Simulation summary

formula, symmetry, system, functional, theoretical band gap [eV], measured
tetragonal perovskite lead titanium oxide, -, -, LDA+U, 2.00, -
wurtzite CdTe, P63mc, started as Cmc21, LDA, 0.44, "CdTe (P63mc): band gap 1.47 eV (film, UV-Vis absorption)"
monoclinic Cd₃Se₃O₁₀, #4, -, PBE0@PBE, 5.67, "band gap 4.39 eV (298 K, UV-vis diffuse reflectance)"
trigonal SnHfSSe₃, #156, "under biaxial strain of +3% in the (0001) plane, other dimensions fixed", HSE06@PBE, 1.25, -
orthorhombic Nb₂O₅ (niobia), #65, -, GGA-PBEsol, 1.50, Nb2O5 (amorphous): band gap 3.4 eV
LT-PtTiGe, -, +0.8% strain applied along the [001] axis, r²SCANh, 1.61, -
Mo4S7Se, Cm, "+1.5% uniaxial strain along [010], other dimensions held", PBE+D3(BJ), 0.73, -
trigonal ZnCd₂MgS₄, #156, +2% strain applied along the [11̄00] axis, GGA-PBEsol, 1.41, -